First-principles data

tetragonal AgHg₂BSe₄ (I-4), -1.6% biaxial strain parallel to (001)
functional: hybrid DFT (HSE06)
calculated band gap: 0.71 eV

Rh3Ir (Pm-3m)
functional: LDA+SOC
calculated band gap: 0.00 eV

Hg2Zn3S2Te3 (R3m), +1.5% shear strain between [1-100] and [11-20]
functional: hybrid DFT (HSE06)
calculated band gap: 0.18 eV

HfNi2B2 (I4/mmm)
functional: rVV10
calculated band gap: 0.00 eV

orthorhombic Bi₄Te₃S₃ (Pmn2₁)
functional: r2SCAN+D3(BJ)
calculated band gap: 0.97 eV
measured: Bi2Te1.5S1.5 (alloy, R-3m): band gap 0.2 eV (ARPES at 10-80 K)

triclinic LiI₂ (P-1)
functional: hybrid DFT (HSE06)
calculated band gap: 2.21 eV

Cu2BrI (P42cm)
functional: HSE06+D3(BJ)
calculated band gap: 3.28 eV

Mo6PtGa (Pm-3)
functional: HISS+SOC
calculated band gap: 0.00 eV